Computed values

[DFT-PBE] ordered W₀.₃₇₅Mo₀.₆₂₅N (#8): volume = 10.2 A^3/atom
[DFT-PBEsol] HfSnS4 (P-4m2): volume = 20.8 A^3/atom
[PET-OMat-S (machine-learned potential)] ordered In₀.₅Ga₀.₅P₀.₅As₀.₅ (#8), +1.5% biaxial strain in the (001) plane: volume = 25.5 A^3/atom
[MACE-MPA-0 (machine-learned potential)] MgHgIn4S8 (F-43m), +4.5% biaxial strain in the (110) plane: volume = 24.7 A^3/atom
[PET-MAD-S 1.6 (machine-learned potential)] zirconium zinc phosphide (ZrZnP) (#189): volume = 15.9 A^3/atom
[DFT-PBE] Hg2CuSn (Fm-3m): volume = 22.3 A^3/atom
[DFT-PBE] Ba2CaIrO6 (Fm-3m), +0.8% uniaxial strain along [001] (remark: not the ground state): volume = 15.1 A^3/atom; vs experiment: unstrained Ba2CaIrO6 (Fm-3m): volume = 14.63 Å³/atom (298 K, diffraction)
[EAM (force field)] Pd (Fm-3m): volume = 14.7 A^3/atom; vs experiment: volume = 14.71 Å³/atom (diffraction)
[PBE+D3(BJ)] WNb₃Se₇Te (#156): volume = 21.4 A^3/atom
[DFT-PBEsol] GaAl3AsSb3 (Cm), +2% biaxial strain in the (100) plane: volume = 28.3 A^3/atom
[GFN1-xTB (tight binding)] W4S5Se3 (Pm), Pm order with 40% unlike pairs: volume = 17.6 A^3/atom
[PBE+U] V₃As₂O₈ (#2): volume = 12.1 A^3/atom
[PBEsol+D3] ordered Ga₀.₅Al₀.₅Sb (#31): volume = 28.4 A^3/atom
[DFT (LDA)] lead carbide (PbC) (#166): volume = 20.1 A^3/atom
[RPBE] MgO (Fm-3m): volume = 10.1 A^3/atom; vs experiment: volume = 9.34 Å³/atom (diffraction)
[DFT-r2SCAN] sodium gold telluride (NaAuTe) (#194), +1% uniaxial strain along [0001]: volume = 26.9 A^3/atom; vs experiment: unstrained NaAuTe (P63/mmc): volume = 25.54 Å³/atom (diffraction)